We ran r2SCAN meta-GGA on orthorhombic Ta6W5Ru (Immm, #71) and found that its E_form is -0.19 eV atom⁻¹.
When tetragonal Ti3GaC (P4/mbm, #127) is calculated with mBEEF (remark: doubtful: it includes the strain energy of another functional's geometry), the E_form is -0.70 eV atom⁻¹.
When rhombohedral La2Ru3Ni (R-3m, #166) is calculated with N12, the E_form is -0.22 eV atom⁻¹.
We ran GGA-PBEsol on orthorhombic In2Al2As3Sb (Amm2, #38) and found that its E_form is -0.23 eV atom⁻¹.
We ran PET-OMat-S (machine-learned potential) on orthorhombic Fe2Rh2Pt5 (Fmmm, #69) and found that its E_form is -0.16 eV atom⁻¹.
We ran GGA-PBEsol on D019 Ni3Al and found that its E_form is -0.44 eV atom⁻¹. Measurements on Ni3Al (Pm-3m) find a formation enthalpy of -160 kJ/mol (give or take 0.017, at room temperature, by solution calorimetry).
When Au4SnSiSb2 (Imma) is calculated with PET-OMAD-S (machine-learned potential), the E_form is 0.00 eV atom⁻¹.
When tetragonal Ca3PbCu4As4F4 (I4mm, #107) is calculated with PET-MAD-S 1.6 (machine-learned potential), the E_form is -1.70 eV atom⁻¹.
When YLuSb2O8 (C2) is calculated with DFT-LDA (remark: doubtful: it includes the strain energy of another functional's geometry), the E_form is -2.73 eV atom⁻¹.
We ran PET-OMAD-S (machine-learned potential) on orthorhombic Ba2PtAuAl4 (Amm2, #38) and found that its E_form is -0.63 eV atom⁻¹.
When tetragonal Cr4Ru (I4/m, #87) is calculated with rev-vdW-DF2 (remark: doubtful: it includes the strain energy of another functional's geometry), the E_form is 0.07 eV atom⁻¹.
When monoclinic NbPd (C2/m, #12) is calculated with DFT-LDA (remark: doubtful: it includes the strain energy of another functional's geometry), the E_form is -0.23 eV atom⁻¹.
We ran r2SCAN meta-GGA on orthorhombic Cr3Co5 (Cmmm, #65) (remark: doubtful) and found that its E_form is 0.15 eV atom⁻¹.
We ran SevenNet-l3i5 (machine-learned potential) on trigonal SnNi2Se3 (P-3m1, #164) and found that its E_form is -0.33 eV atom⁻¹.
We ran r2SCAN meta-GGA on cubic Sc6Sn2N (Fm-3m, #225) and found that its E_form is -0.92 eV atom⁻¹.
When rhombohedral ZnInPS (R3m, #160) is calculated with DFT-LDA (remark: doubtful: it includes the strain energy of another functional's geometry), the E_form is -0.50 eV atom⁻¹.
We ran rVV10 on a free-standing 2D crystal of monoclinic MgPb2I6 (C2/m, #12) (1 layer) and found that its E_form is -1.03 eV atom⁻¹.
We ran r2SCAN meta-GGA on hexagonal Zr2Fe3Si (P6_3/mmc, #194) and found that its E_form is -0.46 eV atom⁻¹.
When Zr2In (P63/mmc) is calculated with HSE06 hybrid DFT (remark: doubtful: it includes the strain energy of another functional's geometry), the E_form is -0.32 eV atom⁻¹.
We ran HSE06 hybrid DFT on tetragonal MgZrSb (P4/nmm, #129) (remark: doubtful: it includes the strain energy of another functional's geometry) and found that its E_form is -0.66 eV atom⁻¹.
We ran MACE-MPA-0+D3(BJ) (machine-learned potential) on trigonal Ga5Al3TeSe7 (P3m1, #156) and found that its E_form is -0.59 eV atom⁻¹.
When tetragonal PbCl2F (I4/mmm, #139) is calculated with GGA-PBEsol, the E_form is -1.23 eV atom⁻¹.
When Heusler ScPd2Al is calculated with GGA-PBEsol, the E_form is -0.96 eV atom⁻¹.
When tetragonal Ti5WMn4 (P4/mmm, #123) is calculated with r2SCAN meta-GGA, the E_form is -0.02 eV atom⁻¹.
We ran BEEF-vdW on tetragonal FePt5Zn4 (P4/mmm, #123) (remark: doubtful: it includes the strain energy of another functional's geometry) and found that its E_form is -0.46 eV atom⁻¹.
When cubic ScNbRuRh (F-43m, #216) is calculated with vdW-DF-cx (remark: doubtful: it includes the strain energy of another functional's geometry), the E_form is -0.52 eV atom⁻¹.
We ran r2SCAN meta-GGA on a sheet of CrOCl (Pmmn) (1 layer) (remark: doubtful: it includes the strain energy of another functional's geometry) and found that its E_form is -1.99 eV atom⁻¹.
When tetragonal La5Ag3 (P4/mmm, #123) is calculated with MACE-MPA-0 (machine-learned potential), the E_form is -0.20 eV atom⁻¹.
We ran GGA-PBEsol on monoclinic La3Ni4Ga2 (C2/m, #12) and found that its E_form is -0.50 eV atom⁻¹.
When monoclinic Sc6BiSe3 (P2_1/m, #11) is calculated with r²SCAN+rVV10, the E_form is -1.24 eV atom⁻¹.
We ran DFT-LDA on monoclinic ZrTiSb2 (P2_1, #4) (remark: doubtful: it includes the strain energy of another functional's geometry) and found that its E_form is -0.65 eV atom⁻¹.
We ran GGA-PBEsol on tetragonal MgCd2HgSe4 (I-42m, #121) and found that its E_form is -0.64 eV atom⁻¹.